Simulation summary

Crystal; Symmetry; Case; experimental value; Method; Result
W7Re; No. 115; -; -; PET-MAD-S 1.6 (machine-learned potential); "shear modulus (VRH average) 126.6 GPa; VRH Young's modulus 325.1 GPa; C11 475.1 GPa; C12 135.7 GPa; C13 121.0 GPa; C33 559.4 GPa"
Tl3VSe4; I-43m; -; -; r2SCANh; calculated lowest direct bandgap 2.253 eV
AgGaSeS; No. 24; -; AgGaSeS (alloy, I-42d): band gap = 2.33 eV (nanostructure, UV-vis absorption edge extrapolation); PBEsol; calculated Eg 0.56 eV
CoNi2RhAl4; No. 74; -; -; LDA; magnetic moment per atom 0.02 μB/atom
YCd3; No. 225; at 2 GPa; -; r2SCAN; "density of states within about 0.2 eV of the Fermi energy 0.294 states/eV per atom; average Fermi velocity 9.141 10⁵ m/s"
Zr3HfO8; No. 123; at 1.5 GPa; -; r2SCAN; calculated lowest direct bandgap 3.934 eV
B2CO; No. 156; -; -; rev-vdW-DF2; mean atomic volume 7.5 A^3/atom
Zn2SeTe; No. 6; (001) in-plane biaxial strain of -2.25%; -; SCAN; directionally averaged hole effective mass (harmonic mean) 0.243 m₀
CoNiBr4; -; sheet, +0.75% biaxial strain in its plane; -; PET-OMat-S (machine-learned potential); "energy relative to the unstrained structure 0.776 meV/atom; mean in-plane stress (σxx + σyy)/2 (negative in compression) 0.413 N/m"
TeGeO4; Cmmm; -; -; SevenNet-0 (machine-learned potential); mean atomic volume 12.2 A^3/atom
NdFeSi; P4/nmm; -4.5% biaxial strain in the (001) plane, other dimensions held; -; MACE-MPA-0 (machine-learned potential); "energy relative to the unstrained structure 54.21 meV/atom; mean in-plane stress σ∥ (positive = tensile) -10.96 GPa"
MnFePtPd; No. 65; same cell size and shape as MnFePtNi; -; LDA; magnetic moment per atom 1.07 μB/atom